DFT results

compound & space group & method & volume per atom [Å³/atom] & experiment \\
\hline
β-Mo2HfO8 & C2/c, #15 & r²SCAN & 12.9 & - \\
orthorhombic BeSiN2 & - & r²SCAN & 8.3 & volume 8.36 Å³/atom (diffraction) \\
ScFe2LuO6 & P3, #143 & r²SCAN & 11.5 & - \\
HoLi3Sb2 & P-3m1, #164 & optB86b-vdW & 20.7 & - \\
Ga2ZnZr & P4/mmm, #123 & r²SCAN & 16.5 & - \\
Cr2SiO5 & I41/amd, #141 & r²SCAN & 10.8 & - \\
Ni6WV & P4/mmm, #123 & r²SCAN & 11.2 & - \\
RhIr2Te6 & C2/m & optB86b-vdW & 24.2 & - \\
Sn3Y10Te3 & P-62m, #189 & r2SCAN+rVV10 & 27.6 & - \\
ZrSc3N3 & C2/m, #12 & r²SCAN & 13.4 & - \\
Al2YSi2 & P-3m1, #164 & r²SCAN & 20.0 & volume 20.06 Å³/atom (diffraction) \\
InZn2AgTe4 & I-42m, #121 & r2SCANh & 31.1 & - \\